Simulation summary

compound; space group; case; method; remark; result; observed
TiTaSiGe; Cm, monoclinic; -; PET-OMat-S (machine-learned potential); without LO-TO splitting; highest optical phonon frequency at Γ 398 1/cm; -
CaMg₂Bi₂ intermetallic; P3̄m1, trigonal; -; HSE06@PBE; -; theoretical bandgap energy 1.16 eV; -
Heusler Ni₂MnSn; -; -; WC; -; "N(E) within ~0.4 eV of E_F 0.656 states/eV per atom; spin polarisation of the electronic states near the Fermi level -25.97 %; max. atomic spin moment m_s 3.427 μ_B"; -
zirconium titanium nitride ZrTiN; Pmn2₁, orthorhombic; -; GGA-PBEsol; doubtful: it includes the strain energy of another functional's geometry; ΔE_f -1.38 eV atom⁻¹; -
TiBrCl; P4/nmm, tetragonal; neutral vacancy on the Ti sublattice (V_Ti), 24-site supercell, all Δμ = 0 relative to the elemental phases; MACE-MPA-0 (machine-learned potential); -; formation energy E_f -1.49 eV; -
Al2CO; P-6m2; (11-20) surface, 3.5 Å film; GGA-PBEsol; -; CBM depth below vacuum 3.36 eV; -
Ta₂AsP; Imm2, orthorhombic; (010)-oriented surface, thickness t = 6.7 Å; PET-OMat-S (machine-learned potential); -; γ_surf 2.39 J m⁻²; -
CaF2-type nickel disilicide; -; (111)-oriented surface, thickness t = 12.4 Å; LDA; doubtful: it includes the strain energy of another functional's geometry; γ_surf 1.32 J m⁻²; -
cadmium zinc oxide Cd₂Zn₃O₅; I4̄m2, tetragonal; substitutional In impurity at the Zn site (In_Zn) (site 2 of 2), 6.67% In doping; LDA; -; theoretical E_gap (HOMO-LUMO) 0.000 eV; -
MgCdS2; P4/mmm; -; PET-OMat-S (machine-learned potential); -; mean atomic volume 19.5 A^3/atom; -
FeNi₃ intermetallic; Fm3̄m, cubic; -; GGA-PBEsol; -; "calculated density 9.016 g/cc; average nearest-neighbor distance 2.403 Å; unit-cell edge length a 5.549 Å; mean bond length at the Fe site for 8-fold coordination 2.403 Å; mean bond length at the Ni site for 8-fold coordination 2.403 Å"; -
Ni₂CuAl₃ intermetallic; P4mm, tetragonal; substitutional Ga impurity at the Ni site (Ga_Ni) (next to 9 Al, 1 Cu and 4 Ni), 1 in every 8 substituted; GGA-PBEsol; -; N(E) within ~0.4 eV of E_F 0.321 states/eV per atom; -
VNbAs₂Br₂; Cm, monoclinic; -; PBE+D3(BJ); -; mean atomic volume 20.7 A^3/atom; -
Hf2TaNbSe8; -; sheet; GGA-PBEsol; -; WF 4.97 eV; -
zirconium tin sulfide ZrSnS₄; P3m1, trigonal; substitutional Al impurity at the Sn site (Al_Sn), 1 in every 4 substituted; r2SCAN+D3(BJ); -; substitution energy E_sub -0.34 eV; -
gallium aluminum oxide GaAlO₃; R3̄, rhombohedral; (0001)-oriented surface, thickness t = 8.8 Å; GGA-PBEsol; -; γ_surf 1.12 J m⁻²; -
wurtzite gallium mononitride; P6₃mc, hexagonal; neutral vacancy on the N sublattice (V_N), 36-atom supercell; r²SCAN; doubtful: the moment doesn't fit the electron count, so bands are partly filled on this k-mesh; "total magnetic moment per cell 0.556 μ_B; max. atomic spin moment m_s 0.053 μ_B"; -
Pt2Se3Te; P3m1; sheet, 3 layers; r²SCAN; -; theoretical bandgap energy 0.00 eV; -
In₃Al₂P₄Sb; Cm, monoclinic; -; GGA-PBEsol; -; "unit-cell edge length a 21.53 Å; b lattice parameter 4.116 Å; cell length c 5.806 Å; calculated density 4.314 g/cc; average nearest-neighbor distance 2.467 Å; lattice parameter β (conventional cell) 105.5 deg"; -
magnesium zinc oxide MgZnO₂; P3m1, trigonal; (112̄0)-oriented surface, thickness t = 8.2 Å; GGA-PBE; -; CBM depth below vacuum 3.33 eV; -
Ga₄Al₃BN₄As₄; P3m1, trigonal; substitutional Sb impurity at the As site (Sb_As) (next to 3 Al and 1 Ga), 1 in every 8 substituted; GGA-PBEsol; -; N(E) within ~0.4 eV of E_F 0.167 states/eV per atom; -
chalcopyrite cadmium germanium diphosphide; I4̄2d, tetragonal; (110)-oriented surface, thickness t = 6.1 Å; HSE06@PBE; -; CBM depth below vacuum 4.67 eV; CdGeP2 (chalcopyrite, I-42d): electron affinity = 3.98 eV
zinc-blende boron monophosphide; -; -; PBE+D3(BJ); -; mean atomic volume 11.7 A^3/atom; volume = 11.77 Å³/atom (diffraction)
Li₂HfO₃ (lithium metahafnate); C2/c, monoclinic; (010)-oriented surface, thickness t = 8.9 Å; GGA-PBE; doubtful: it includes the strain energy of another functional's geometry; γ_surf 2.49 J m⁻²; -
2H-zinc monoselenide; -; -; HSE06@PBE; -; theoretical direct band gap 2.450 eV; band gap = 2.8 eV (wurtzite, 300 K, direct)
magnesium zinc oxide Mg₂ZnO₃; Immm, orthorhombic; -; SevenNet-0+D3(BJ) (machine-learned potential); -; mean atomic volume 9.5 A^3/atom; -
ZrGeSi₄N₈; C2/m, monoclinic; -; GGA-PBEsol; -; "calculated density 4.846 g/cc; average nearest-neighbor distance 1.850 Å; unit-cell edge length a 9.872 Å; b lattice parameter 5.734 Å; cell length c 5.735 Å; lattice parameter β (conventional cell) 125.0 deg"; -
zirconium niobium nitride ZrNbN₂; P3m1, trigonal; neutral Nb antisite on the Zr site (Nb_Zr), 36-site supercell, all Δμ = 0 relative to the elemental phases; GGA-PBEsol; -; formation energy E_f 1.06 eV; -
lanthanum bismuth oxide LaBiO₃; R3c, rhombohedral; substitutional Pb impurity at the Bi site (Pb_Bi), 1 in every 6 substituted; GGA-PBE; -; "total magnetic moment per cell 1 μ_B; max. atomic spin moment m_s 0.214 μ_B"; -
titanium zirconium oxide TiZrO₄; I4₁/a, tetragonal; -; GGA-PBEsol; -; mean atomic volume 10.6 A^3/atom; -
In₆Al intermetallic; C2/m, monoclinic; (100)-oriented surface, thickness t = 11.7 Å; r²SCAN; -; γ_surf 0.37 J m⁻²; -
VPtSi; F-43m; Al substituting for Si, 25% Al; GGA-PBE; -; "N(E) within ~0.4 eV of E_F 0.726 states/eV per atom; spin polarisation of the electronic states near the Fermi level 78.11 %; total magnetic moment per cell 2.922 μ_B; max. atomic spin moment m_s 0.756 μ_B"; -